DFT results

crystal; symmetry; system; method; remark; result; measured
orthorhombic TaVN2(100); Imm2; 7.1 Å thick film; r2SCAN; doubtful: it includes the strain energy of another functional's geometry; surface energy per unit area 3.42 J m⁻²; -
trigonal GaAl5N6; P31m; neutral vacancy on the N sublattice (site 3 of 3), 36-atom host supercell; r2SCAN+rVV10; -; "total spin moment per cell 1 μB; largest atomic spin magnetic moment 0.201 μB"; -
orthorhombic Rb2K3Ba3; Pmma; neutral vacancy on the Rb sublattice (14-fold site), 32-atom host supercell; PBE+D3; -; electronic DOS in a window of about ±0.4 eV centered on the Fermi energy 1.155 states/eV per atom; -
Sr2NCl; R-3m; neutral Sr vacancy, under +1% of biaxial strain in the (0001) plane, 28-atom cell, from the pure elements; PBEsol; -; formation energy E_f 4.43 eV; -
BaGaAu4; P6/mmm; -; PET-OMAD-S (machine-learned potential); doubtful: the cell and its end members may not have kept one structure; E_mix (ref. BaGa5 and BaAu5, both P6/mmm) -44.88 meV/atom; -
GeSn3; P2/m; Ga substituting for Sn (next to 1 Ge and 3 Sn), 16.7% Ga; r2SCAN+SOC; -; electronic DOS in a window of about ±0.4 eV centered on the Fermi energy 0.250 states/eV per atom; -
monoclinic ordered Ga0.5Al0.5(100); C2/m; 4.7 Å thick film; PBEsol; -; surface energy per unit area 0.74 J m⁻²; -
rhombohedral ordered Ge1.5Si1.5C; R3m; -; PBE; -; "lattice parameter a 3.551 Å; c-axis lattice parameter 36.00 Å"; -
Sb2Se2Te; R-3m; sheet, 2 layers; PBE0@PBE; -; IP 5.48 eV; -
tetragonal SrZnNF(100); P4/nmm; 5.5 Å thick film; HSE06@PBE; -; calculated minimum direct energy gap 1.809 eV; -
tetragonal CsPbI3; P4/mbm; -; PBE; -; volume per atom 50.8 Å^3/atom; CsPbI3 (Pnma): volume 44.39 Å³/atom (293 K, diffraction)
orthorhombic Zn2Ni2TiSiO8; Imm2; -; PBE; doubtful: it includes the strain energy of another functional's geometry; ΔEf -1.77 eV/atom; -
rhombohedral YNbC2; R-3m; neutral Nb-on-Y antisite defect, 28-atom supercell, referenced to the pure elements; PBE; -; formation energy E_f -0.11 eV; -
hexagonal ordered FeSe0.5Te0.5; P-6m2; -; PET-OMat-S (machine-learned potential); -; K0 60 GPa; -
orthorhombic InAl2PAs2; Imm2; neutral vacancy on the Al sublattice (next to 2 As and 2 P), 30-atom supercell, referenced to the pure elements; SevenNet-0 (machine-learned potential); -; formation energy E_f 2.81 eV; -
Fe3Co2; Fmmm; (010) surface, 3.9 Å film; PBEsol; -; "near-EF spin polarization -58.64 %; largest atomic spin magnetic moment 2.650 μB"; -